Q: What does PBE give for MgCr2O4 (magnesium chromite) (space group Cmc21, no. 36) (-0.5% [001] uniaxial strain)?
A: The longest distance from O to its first shell of neighbours is 2.264 Å and the mean transverse strain is 0.117 %.

Task: estimate the r²SCAN result for NbW (space group Cmmm).
Answer: volume 16.8 Å³ per atom

Q: What does LDA give for CaZn2N2 (space group P2/m) (remark: doubtful: the average over energy may be far from the value at the Fermi level itself, and can even change the other way)?
A: The density of states within about 0.2 eV of the Fermi level is 0.122 states/eV per atom.

Q: What does PBE+D3(BJ) give for ReWS4 (space group P-6m2)?
A: The formation energy is -0.65 eV per atom.

Q: What does revPBE give for Zr3SiO8 (space group Immm) (on the lattice of Sn3SiO8)?
A: The calculated smallest direct gap is 2.421 eV.

Task: estimate the RPBE result for TaW (space group P2/m).
Answer: calculated band gap 0.00 eV

Q: What does PBE give for PbSiC2 (space group P63mc, no. 186)?
A: The calculated band gap is 0.70 eV.

Q: What does PBEsol give for SnSi4Ge5 (space group Cm) (-1.5% uniaxial strain along [010])?
A: The volume is 22.3 Å³ per atom.

Q: What does PBEsol give for B2 NiGa (space group Pm-3m) (-2% biaxial strain in the (110) plane) (remark: without LO-TO splitting)?
A: The highest zone-center phonon is 251 cm⁻¹.

Q: What does HSE06 give for AlNbO4 (aluminum niobate) (space group P-4m2, no. 115) (lattice fixed to that of ScNbO4)?
A: The calculated band gap is 3.11 eV.

Task: estimate the PBEsol result for MnRu3B2C2 (space group P-6m2, no. 187) (remark: doubtful).
Answer: spin polarisation near the Fermi level -30.41 % and largest spin moment on one atom 1.136 μB

Task: estimate the LDA result for ordered Mg0.75Zn0.25Se (space group Cm, no. 8).
Answer: electron effective mass 0.15 electron masses

Task: estimate the PBE result for BaSrHf2O6 (space group P4/mmm) (+2% biaxial strain in the (100) plane).
Answer: energy relative to the unstrained cell 12.25 meV/atom and mean in-plane stress, positive in tension 6.119 GPa

Task: estimate the PBE result for KScHf2O6 (space group P4/mmm, no. 123).
Answer: formation energy -2.91 eV per atom

Q: What does PBEsol give for LiInTe2 (space group P3m1) (+1.5% biaxial strain in the (0001) plane)?
A: The lattice constant a is 4.575 Å, the lattice constant c is 7.190 Å, the density is 4.803 g/cm³, the mean distance to the nearest neighbour is 2.730 Å, the shortest distance from Te to its first shell of neighbours is 2.666 Å and the longest distance from Te to its first shell of neighbours is 2.919 Å.
Experimentally, unstrained LiInTe2 (tetragonal, I-42d) has a density of 4.87 g/cm³.

Q: What does r²SCAN give for TaNb3C2N2 (space group Pmm2, no. 25)?
A: The lattice constant a is 2.863 Å, the lattice constant b is 6.018 Å, the lattice constant c is 5.188 Å, the density is 9.507 g/cm³, the mean distance to the nearest neighbour is 2.240 Å and the shortest distance from Nb to its first shell of neighbours is 2.233 Å.

Task: estimate the PBEsol result for Zr4O7Te (space group Pmm2, no. 25) (-2.4% [010] uniaxial strain).
Answer: volume 13.9 Å³ per atom

Task: estimate the PBEsol result for In5GaN5Sb (space group P3m1, no. 156).
Answer: density 6.768 g/cm³, mean distance to the nearest neighbour 2.157 Å, lattice constant a 3.432 Å, lattice constant c 20.09 Å and mean distance from the N site to its 4 nearest neighbours 2.115 Å

Task: estimate the PET-OMAD-S (machine-learned potential) result for In5AsSb4 (space group R3m).
Answer: volume 33.3 Å³ per atom

Q: What does HSE06 give for SrZn2P2 (space group P-3m1, no. 164)?
A: The calculated band gap is 1.46 eV.
Experimentally, it has a band gap of 1.7 eV (powder, diffuse reflectance).

Q: What does PBE+D3(BJ) give for ordered ZrS1.5Se0.5 (space group P3m1, no. 156)?
A: The electron effective mass is 0.55 electron masses.

Task: estimate the LAK result for NaNbO3 (space group Pm-3m).
Answer: calculated smallest direct gap 2.964 eV
In the lab, NaNbO3 (Pbcm) shows a smallest direct gap of 4.45 eV (295 K, spectroscopic ellipsometry).

Task: estimate the HSE06@PBE result for Mg2Cd2SeTe3 (space group Cm) (+1.6% uniaxial strain along [001], other dimensions held).
Answer: calculated smallest direct gap 1.901 eV

Task: estimate the PBE result for Fe2CoPd (space group P4/mmm) (+0.8% uniaxial strain along [100]).
Answer: magnetic moment 1.94 μB per atom

Task: estimate the PBEsol result for SiGe3 (space group P-4m2) (+3.6% biaxial strain in the (001) plane).
Answer: lattice constant a 4.121 Å, lattice constant c 5.439 Å, density 4.422 g/cm³, mean distance to the nearest neighbour 2.460 Å, shortest distance from Ge to its first shell of neighbours 2.451 Å and longest distance from Ge to its first shell of neighbours 2.487 Å

Q: What does LDA give for a sheet of MoVSe4?
A: The density of states within about 0.2 eV of the Fermi level is 0.648 states/eV per atom.

Task: estimate the PBE+D3(BJ) result for BiTe (bismuth monotelluride) (space group P-3m1, no. 164).
Answer: bulk modulus 41 GPa

Task: estimate the HSE06@PBE result for Cs3AgO (space group P63/mmc, no. 194) (-3% biaxial (10-10) strain at constant perpendicular cell length).
Answer: calculated smallest direct gap 2.571 eV

Q: What does GFN1-xTB (tight binding) give for ordered Si1.5Ge0.5C (space group P3m1, no. 156) (at 4.5 GPa)?
A: The density of states within about 0.4 eV of the Fermi level is 0.277 states/eV per atom.

Task: estimate the Stillinger-Weber (force field) result for wurtzite ZnS (space group P63mc) (+2.25% uniaxial strain along [0001], other dimensions held) (remark: without LO-TO splitting).
Answer: highest zone-center phonon 465 cm⁻¹
As measured, unstrained ZnS (F-43m) has a highest zone-centre phonon of 277 cm⁻¹ (Raman scattering at room temperature).

Task: estimate the PBEsol result for Co2Ge (dicobalt germanide) (space group Pnma, no. 62) (under biaxial strain of +2% in the (010) plane).
Answer: lattice constant a 5.059 Å, lattice constant b 3.710 Å, lattice constant c 7.291 Å, density 9.246 g/cm³, mean distance to the nearest neighbour 2.350 Å and shortest distance from Co to its first shell of neighbours 2.333 Å
Experiment gives Co2Ge (orthorhombic Co2Si-type, Pnma) a = 5.02, b = 3.82, c = 7.26 Å (XRD, on the paper's own axes). Experiment gives unstrained Co2Ge (hexagonal, P63/mmc) a density of 8.91 g/cm³.

Q: What does PBE+D4 give for wurtzite boron phosphide?
A: The volume is 11.4 Å³ per atom.
In the lab, BP (F-43m) shows a volume of 11.77 Å³/atom (diffraction).